Calculated properties

With r2SCAN+rVV10, we obtain for Ac3SiTe2 (#70) a V/N of 36.6 A^3/atom.
With r2SCAN+U, we obtain for sarcopside-type Ni3(PO4)2 (P21/c) a V/N of 10.7 A^3/atom. As measured, it has a volume of 10.65 Å³/atom (diffraction).
With r2SCAN+rVV10, we obtain for orthoferrite SmFeO3 a V/N of 11.5 A^3/atom. Measurements on it find a volume of 11.63 Å³/atom (diffraction).
With r²SCAN, we obtain for Ca5(BO3)3F (Cm) a V/N of 12.6 A^3/atom. Experiment gives Ca5(BO3)3F (Cm) a volume of 12.59 Å³/atom (diffraction).